With DFT (r2SCAN), we obtain for KAuH₂ (P4/mmm, tetragonal) a cell volume per atom of 17.5 Å3/atom.
Calculations on a (111)-oriented surface of YSnGe (Cmcm, orthorhombic) with DFT (r2SCAN) yield a surface formation energy of 0.83 J/m².
Calculations on GaSb, doped with 10^18.16 cm⁻³ Zn, grown at 400 °C with anion share 0.62 with VASP (PBEsol) yield a common logarithm of the number of holes per cubic centimeter of 18.71, a base-10 logarithm of the equilibrium solubility in cm⁻³ of 20.52 and a solute supersaturation Δμ of -0.734 eV.
With DFT (r2SCAN), we obtain for a (101̄4)-oriented surface of LiYS₂ (R3̄m, rhombohedral) a surface formation energy of 0.52 J/m².
With DFT (r2SCAN), we obtain for TiMoRu₂As₂ (P2₁/m, monoclinic) a magnetization M of 0.07 μB/atom.
With r²SCAN+rVV10, we obtain for Pt₂Ag₃Au₄ (C2/m, monoclinic) a magnetization M of 0.00 μB/atom.
Calculations on BaSr₆O₂(O₂)₅ (C2/m, monoclinic) with DFT (r2SCAN) yield a ΔHf of -2.25 eV atom⁻¹.
Calculations on a (001)-oriented surface of Cu₂CdI₄ (C2/m, monoclinic) with optB86b-vdW yield an ionization potential of 5.32 eV.
With r²SCAN+rVV10, we obtain for CsLuTe₂ (P3̄m1, trigonal) a theoretical direct gap Eg^dir of 1.74 eV.
Calculations on ScNi₃ (Pmmn, orthorhombic) with DFT (r2SCAN) (remark: the magnetic order is undecided) yield a maximum local magnetic moment of 0.29 μB, a μ0M of 0.00 T, an unsigned degree of spin polarisation at EF of 0.0 % and a FM stabilisation energy against the most favourable competing order of -2 meV per magnetic atom.
Calculations on LaPd (Fm3̄m, cubic) with DFT (PBE) yield a density of 7.35 g/cm3, a decomposition energy ΔEd (compound minus competing phases) of 72 meV per atom, an atomisation energy per atom of 4.72 eV atom⁻¹ and a density of states at the Fermi energy of 0.62 per eV per atom.
Calculations on CeCoSi (P4/nmm) with DFT (PBE) yield a cell volume per atom of 18.3 Å3/atom.
With r²SCAN, against HSE06's band edges, we obtain for the point defect Hᵢ in Ag₂SeO₄ (Fddd, orthorhombic) a donor ionization energy of 0.68 eV, a Hi acceptor level above the VBM of 1.51 eV and an ionisation energy of the defect's deepest level with respect to the closer band edge of 0.68 eV.
Calculations on the point defect Hᵢ in Dy₃Ni₁₉B₁₀ (C2/m, monoclinic) with DFT (r2SCAN) (remark: 4f moments left out) yield a binding energy of a single interstitial H atom of -0.17 eV, a volume change on inserting one H atom of 2.5 Å³ and a change in total magnetic moment of the cell on adding one H atom of 0.00 μB.
Calculations on Zn2Sb2O7 (Fd-3m) with DFT (r2SCAN) yield a ΔHf of -1.47 eV atom⁻¹.
Calculations on sulvanite-type Cu₃VSe₄ with r²SCAN+rVV10 (remark: without LO-TO splitting) yield a highest phonon wavenumber at q = 0 (without LO–TO splitting) of 351 cm^-1. When Cu3VSe4 (P-43m) is measured, the highest zone-centre phonon is 343.3 cm⁻¹ (nanostructure, Raman).